Q: What does LDA give for CdI2-type platinum(IV) selenide (-3% biaxial strain in the (0001) plane, other dimensions held)?
A: The D(E) averaged from about 0.2 eV below to about 0.2 eV above E_F is 0.264 states/eV per atom and the mean Fermi velocity ⟨v_F⟩ is 5.049 10⁵ m/s.

Q: What does PBEsol give for rock-salt ScN [Fm-3m] (+2.25% shear strain between [001] and [110]) (remark: without LO-TO splitting)?
A: The highest phonon wavenumber at q = 0 (without LO–TO splitting) is 310 cm-1.
As measured, ScN (Fm-3m) has a highest zone-centre phonon of 340.7 cm⁻¹ (film, spectroscopic ellipsometry).

Q: What does PET-MAD-S 1.6 (machine-learned potential) give for Nb₆TaP₇ [No. 187]?
A: The Hill-averaged shear modulus G_H is 112.1 GPa, the Young's modulus (Voigt–Reuss–Hill average) is 275.6 GPa, the elastic modulus C11 is 262.6 GPa, the elastic modulus C12 is 96.69 GPa, the elastic modulus C13 is 119.9 GPa and the elastic modulus C33 is 350.2 GPa.

Task: estimate the vdW-DF result for Al₃ScO₆ [No. 146].
Answer: computed lowest direct band-gap energy E_dir 5.336 eV

Q: What does MACE-MPA-0 (machine-learned potential) give for SnGeO4 [Cmmm] (+0.75% shear strain between [100] and [001])?
A: The lowest optical phonon frequency at Γ (imaginary shown as negative) is 123.5 cm-1.

Task: estimate the PBE result for NiPtAg2Co4 [P4/mmm].
Answer: D(E) averaged from about 0.4 eV below to about 0.4 eV above E_F 1.415 states/eV per atom, spin polarization near the Fermi level -76.86 % and maximum atom-resolved spin moment 1.743 Bohr magnetons

Task: estimate the PBE result for ordered GeZr₀.₅Ti₀.₅O₃ [No. 123] (at 4 GPa).
Answer: unit-cell parameter a 3.995 Å, cell length c 7.906 Å, ρ 5.006 g/cm^3, mean nearest-neighbor separation 2.101 Å, minimum first-shell coordination distance d_min of Ge 2.698 Å and distance from Ge to its farthest first-shell neighbor 2.927 Å

Q: What does PET-OMat-S (machine-learned potential) give for Al3PNSb [P3m1]?
A: The elastic modulus C44 is 29.57 GPa, the Poisson's ratio (Voigt–Reuss–Hill average) is 0.344, the longitudinal sound velocity v_l (polycrystalline) is 5.464 km s⁻¹, the shear sound speed (polycrystalline) is 2.664 km s⁻¹ and the elastic Debye temperature θ_D is 331.7 K.

Q: What does PBE+SOC give for NbW2MoSi8 [P2/m] (+1% biaxial strain in the (010) plane)?
A: The D(E) averaged from about 0.4 eV below to about 0.4 eV above E_F is 0.214 states/eV per atom.

Task: estimate the PBE+D3(BJ) result for 24R-carborundum (+1.2% shear strain between [0001] and [1-100]).
Answer: directional harmonic mean hole mass ⟨1/m_h*⟩⁻¹ 0.644 m0
Measurements on unstrained SiC (α, P63mc) find a hole mass of 1 m_e (weighted average).

Q: What does MACE-MPA-0 (machine-learned potential) give for Li4Mg2SiGeO8 [Pm]?
A: The ΔE_f is -2.52 eV/atom.

Task: estimate the PBE result for ordered SbAl₀.₅Ga₀.₅N₂ [No. 6].
Answer: directional harmonic mean hole mass ⟨1/m_h*⟩⁻¹ 1.119 m0

Task: estimate the RPBE result for CuCo₅ [No. 189].
Answer: D(E) averaged from about 0.2 eV below to about 0.2 eV above E_F 0.726 states/eV per atom, spin polarization near the Fermi level -60.84 % and maximum atom-resolved spin moment 1.628 Bohr magnetons

Task: estimate the PBE+D3(BJ) result for PtHfSe₃Te [No. 156] (+2% biaxial strain in the (0001) plane).
Answer: D(E) averaged from about 0.2 eV below to about 0.2 eV above E_F 0.204 states/eV per atom, energy difference ΔE with respect to the unstrained lattice 7.991 meV per atom and average in-plane stress (tensile positive) 2.682 GPa

Q: What does revPBE give for hcp elemental iron [No. 194] (remark: doubtful)?
A: The D(E) averaged from about 0.2 eV below to about 0.2 eV above E_F is 1.252 states/eV per atom and the mean Fermi velocity ⟨v_F⟩ is 3.618 10⁵ m/s.

Task: estimate the rev-vdW-DF2 result for CdSnO₂ [No. 8].
Answer: ρ 6.994 g/cm^3, mean nearest-neighbor separation 2.246 Å, unit-cell parameter a 4.743 Å, cell parameter along the b axis 4.639 Å, cell length c 11.38 Å and conventional-cell β 93.25 deg